First-principles data

When double perovskite WMgSr₂O₆ in I4/m, no. 87 ((001) plane strained biaxially by -2.4%) is calculated with PBE0@PBE, the calculated band gap is 5.6 eV. Experimentally, unstrained WMgSr2O6 (I4/m) has an optical gap of 3.6 eV (at room temperature, from the onset of optical absorption).
We ran PBE on MnP-type FeAs in Pnma (-1.2% biaxial strain in the (010) plane) and found that its unit-cell parameter a is 5.402 Å, its cell parameter along the b axis is 3.313 Å, its c is 5.972 Å, its ρ is 8.126 g/cm3, its mean nearest-neighbour distance is 2.322 Å and its shortest Fe–neighbor distance in the first coordination shell is 2.322 Å. As measured, FeAs (orthorhombic MnP-type, Pnma) has a = 5.442, b = 3.373, c = 6.028 Å (300 K, Pnma setting, diffraction, on the paper's own axes). As measured, unstrained FeAs (Pnma) has a density of 7.83 g/cm³.
We ran r2SCAN on CdAl2SnO6 in P-6m2 (at 9 GPa) and found that its unit-cell parameter a is 3.321 Å, its c is 12.05 Å, its ρ is 5.499 g/cm3, its mean nearest-neighbour distance is 1.963 Å and its ⟨d⟩ from the Al site to its 6 NNs is 2.100 Å.
When a 2D form of BiSbS₃ (lattice fixed to that of BiSbSe₃) is calculated with rSCAN (remark: doubtful), the CBM depth below vacuum is 5.8 eV.
When Cu2PbSnS5 in P3m1 is calculated with rev-vdW-DF2, the enthalpy of formation is -0.3 eV atom⁻¹.
We ran PBE+D3(BJ) on AlB₂N₃ in P6̄m2, no. 187 and found that its unit-cell parameter a is 2.701 Å, its c is 20.30 Å, its ρ is 2.346 g/cm3 and its mean nearest-neighbour distance is 1.592 Å.
We ran WC on double perovskite WZnBa₂O₆ (-2.4% axial strain in the [110] direction) and found that its E(ε) − E(0) is 4.867 meV atom⁻¹ and its axial stress under uniaxial loading (tensile positive) is -4.861 GPa.
We ran PBEsol on Sn₂Hg₂Mn in Fmmm, no. 69 and found that its volume per atom is 22 Å³ per atom.